Computed values

DFT (LDA) run on BiVSe4 [P2/m], sheet, 2 layers (remark: doubtful: the cells may differ in a second way, such as a distortion that only some of them made, so their differences needn't come from the stated change) finished: DOS within ~0.2 eV of E_F = 0.350 states/eV per atom
DFT-PBEsol run on Pt4GeSi3 [#6], neutral H_i, 32-atom simulation cell finished: DOS within ~0.4 eV of E_F = 0.262 states/eV per atom
optB86b-vdW run on ZrTiS4 [Pmmn], Bi substituting for Ti, 1 in 4 (remark: doubtful) finished: net spin magnetization integrated over the cell = 0.004 Bohr magnetons, largest on-site spin moment = 0.001 Bohr magnetons
PBEsol+D3(BJ) run on Ga2NAs [Pmn21], (100) surface, 7.1 Å film finished: ionization energy = 5.28 eV
HSEsol run on B1 AlN, (110) facet, 5.7 Å thick layer finished: CBM depth below vacuum = 3.50 eV; vs measured: AlN (phase not stated): electron affinity = 1.9 eV (clean surface, approximate)
DFT-PBEsol run on LiZnPS4 [#82], (100) facet, 8.6 Å thick layer finished: mean NN distance = 2.119 Å, geometric slab thickness excluding atomic radii = 8.362 Å, shortest interatomic contact = 1.972 Å
DFT-r2SCAN run on SnSeS [#74] finished: mean atomic volume = 25.4 Å3/atom
WC run on L12 AgPt3 [#221], (111) facet, 6.8 Å thick layer (remark: doubtful: it includes the strain energy of another functional's geometry) finished: specific surface energy = 1.57 J/m^2
DFT-r2SCAN run on WMoGe2Si2 [#12] (remark: doubtful: it includes the strain energy of another functional's geometry) finished: ΔE_f = -0.17 eV/atom
SevenNet-l3i5 (machine-learned potential) run on CoNiSi4 [#166], (11-20) facet, 7.5 Å thick layer finished: specific surface energy = 1.42 J/m^2
DFT-r2SCAN run on CoNiSi2 [#31] finished: DOS within ~0.2 eV of E_F = 0.310 states/eV per atom
DFT-HSE06 run on GeSb2Te4 [R3m], sheet, 2 layers (remark: doubtful) finished: CBM depth below vacuum = 4.08 eV
DFT (LDA) run on Cd2SSe [P3m1], (11-20) surface, 8.4 Å film (remark: doubtful: it includes the strain energy of another functional's geometry) finished: specific surface energy = 0.42 J/m^2
DFT-PBEsol run on TaNbC2 [#187], neutral V_C (next to 3 Nb and 2 Ta), 32-atom simulation cell finished: average outward relaxation of the first-neighbor shell around the defect = 0.019 Å, max. displacement of host atoms = 0.116 Å
DFT-PBEsol run on A15 Nb3Ga [#223], Al_Ga, x_Al = 12.5% finished: DOS within ~0.4 eV of E_F = 1.254 states/eV per atom
DFT (LDA) run on Mg2TiGeO6 [R3], neutral Ge-on-Mg antisite (site 1 of 2), 40-atom cell, from the pure elements (remark: doubtful: it includes the strain energy of another functional's geometry) finished: defect formation enthalpy ΔH_f = 4.14 eV
PET-OMat-S (machine-learned potential) run on Pt2Si [#139] finished: mean atomic volume = 15.7 Å3/atom; vs measured: volume = 15.49 Å³/atom (diffraction)
DFT-r2SCAN run on Sn2Si9Ge [Fmm2] finished: CBM effective mass = 0.19 m_0
PBE0@PBE run on HfSSe [P3m1], sheet, 4 layers finished: calculated lowest direct bandgap = 3.179 eV
DFT (LDA) run on VMoN2 [#187], (11-20) facet, 8.5 Å thick layer finished: DOS within ~0.2 eV of E_F = 0.466 states/eV per atom
DFT (LDA) run on Mo2P2O [R-3m], (0001) surface, 12.4 Å film finished: E_vac − E_F = 5.04 eV
PET-OMAD-S (machine-learned potential) run on HfZrTi2Ge4Si4 [C222] finished: K_0 = 123 GPa
DFT-r2SCAN run on LaIrSi3 [I4mm] (remark: doubtful: it includes the strain energy of another functional's geometry) finished: ΔE_f = -0.90 eV/atom
DFT-PBEsol run on rock-salt ZnO [Fm-3m], (001) surface, 14.9 Å film finished: calculated lowest direct bandgap = 2.275 eV; vs measured: bulk ZnO (P63mc): band gap = 3.2 eV (bulk)
HSE06@PBE run on LaSi2NbO8 [#119], (100) facet, 3.5 Å thick layer finished: ionization energy = 7.90 eV
PBE+D3(BJ) run on ZrTiCl6 [#162] finished: largest on-site spin moment = 0.510 Bohr magnetons
DFT-PBE run on Mg6SeS2Te3 [#189] finished: Γ-point frequency of the computational cell's topmost phonon branch = 346.4 1/cm, mixing energy relative to Mg2STe and Mg2SeTe in the P-6m2 structure = -0.106 meV atom⁻¹
DFT-PBE run on GaAlSb2 [#115] finished: cell parameter a = 4.401 Å, c = 6.221 Å
DFT-PBE run on AgAu, (101)-oriented film, t_film ≈ 10 Å, surface ∥ parent {111}_cubic, outermost Ag → Cu finished: calculated E_g = 0.00 eV
DFT-PBEsol run on CuCdSn2O6 [#146] finished: DOS within ~0.4 eV of E_F = 0.267 states/eV per atom, spin polarisation in the vicinity of the Fermi level = -83.16 %, largest on-site spin moment = 0.620 Bohr magnetons
DFT-PBE run on D03-ordered Fe3Al, (110) facet, 6.1 Å thick layer finished: mean NN distance = 2.465 Å, geometric slab thickness excluding atomic radii = 4.272 Å, shortest interatomic contact = 2.420 Å
PET-OMat-S (machine-learned potential) run on SnPbSi4Ge6 [#5] finished: polycrystalline shear modulus in the Voigt-Reuss-Hill approximation = 35.58 GPa, VRH Young's modulus = 88.36 GPa, Γ-point frequency of the computational cell's topmost phonon branch = 427.3 1/cm, mixing energy relative to SnSi2Ge3 and PbSi2Ge3 in the Imm2 structure = 1.583 meV atom⁻¹